Computed values

Q: What does r²SCAN+U give for CaFeRuO₄ (Pmmn, No. 59)?
A: The ΔEf is -1.93 eV per atom.

Q: What does DFT (r2SCAN) give for PuNi3-type ThFe3 (R-3m)?
A: The ΔEf is 0.05 eV per atom.

Q: What does DFT (r2SCAN) give for CuMoO₃ (P1̄, No. 2)?
A: The ΔEf is -1.62 eV per atom.

Task: estimate the r²SCAN+rVV10 result for Th₈SbAs₃O₄N₄ (P3m1, No. 156).
Answer: ΔEf -2.50 eV per atom

Task: estimate the DFT (r2SCAN) result for BaZn4O5 (Pmn21).
Answer: ΔEf -1.85 eV per atom

Q: What does DFT (r2SCAN) give for LaGaAl (P6/mmm, No. 191)?
A: The ΔEf is -0.66 eV per atom.

Task: estimate the r²SCAN+rVV10 result for La₂ZnNiS₆ (Pc, No. 7).
Answer: ΔEf -1.50 eV per atom

Task: estimate the r²SCAN+rVV10 result for PtGa₂SiS₆ (P2₁/c, No. 14).
Answer: ΔEf -0.72 eV per atom

Task: estimate the DFT (r2SCAN) result for Ni₂Al₃ (P4̄c2, No. 116).
Answer: ΔEf -0.39 eV per atom
When Ni2Al3 (δ, P-3m1) is measured, the formation enthalpy is -282.6 kJ/mol.

Task: estimate the DFT-PBEsol result for Fe₅Ni₂Be₆ (R3̄m, No. 166).
Answer: ΔEf -0.12 eV per atom

Q: What does r²SCAN+rVV10 give for NiZrSe₅ (Cmcm, No. 63)?
A: The ΔEf is -0.71 eV per atom.

Task: estimate the r²SCAN+U result for In₂MoO₅ (C2/c, No. 15).
Answer: ΔEf -1.91 eV per atom

Task: estimate the DFT-PBEsol result for NiPd₂CuAu₄ (P4/mmm, No. 123).
Answer: ΔEf -0.03 eV per atom

Q: What does DFT (r2SCAN) give for V₂Ni (Cmmm, No. 65)?
A: The ΔEf is -0.19 eV per atom.

Q: What does DFT (r2SCAN) give for TaSi (C2/c, No. 15)?
A: The ΔEf is -0.46 eV per atom.

Q: What does DFT (r2SCAN) give for HoVO4 (I41/a)?
A: The ΔEf is -3.30 eV per atom.

Task: estimate the r²SCAN+rVV10 result for Sc2Ag3Sb3 (P4mm).
Answer: ΔEf -0.54 eV per atom

Task: estimate the r²SCAN+U result for Ni₃MoO₆ (R3, No. 146).
Answer: ΔEf -1.47 eV per atom

Q: What does r²SCAN+rVV10 give for Ga2RuOS2 (Pc)?
A: The ΔEf is -0.96 eV per atom.

Task: estimate the DFT (r2SCAN) result for L12 TiPd₃ (Pm3̄m, No. 221).
Answer: ΔEf -0.65 eV per atom
As measured, TiPd3 (P63/mmc) has a formation enthalpy of -260 kJ/mol (powder, direct synthesis calorimetry).

Q: What does r²SCAN+U give for Mn₇SnO₁₂ (Pa3̄, No. 205)?
A: The ΔEf is -2.00 eV per atom.

Task: estimate the r²SCAN+rVV10 result for mercury sulfide (C2/c, No. 15).
Answer: ΔEf -0.21 eV per atom
Experimentally, HgS (phase not stated) has a formation enthalpy of -58.2 kJ/mol (298 K).

Q: What does DFT (r2SCAN) give for Ti₃MnFe₄Co₄AlSi₃ (P4/mmm, No. 123)?
A: The ΔEf is -0.53 eV per atom.

Q: What does DFT (r2SCAN) give for dicobalt nitride (P4̄m2, No. 115)?
A: The ΔEf is 0.24 eV per atom.

Q: What does DFT-PBEsol give for CrMn₃Ga₂ (P4mm, No. 99)?
A: The ΔEf is -0.10 eV per atom.

Task: estimate the DFT (r2SCAN) result for Nb₇Ge (F4₁32, No. 210).
Answer: ΔEf -0.20 eV per atom

Q: What does DFT (r2SCAN) give for Cu₃ZnO₄ (P2/c, No. 13)?
A: The ΔEf is -0.90 eV per atom.

Q: What does r²SCAN+rVV10 give for GaAl2MoTe6 (C2/m)?
A: The ΔEf is -0.34 eV per atom.

Q: What does r²SCAN+rVV10 give for ZnSiBi₂ (I4̄2d, No. 122) (spin polarization neglected)?
A: The ΔEf is 0.22 eV per atom.

Task: estimate the DFT (r2SCAN) result for GeRuSiO6 (P21).
Answer: ΔEf -1.93 eV per atom

Task: estimate the r²SCAN+rVV10 result for Ba₃Mn₂As₂Te₂ (I4/mmm, No. 139).
Answer: ΔEf -1.43 eV per atom

Q: What does DFT (r2SCAN) give for Zn₂ScF₇ (P1̄, No. 2) (spin polarization neglected)?
A: The ΔEf is -3.24 eV per atom.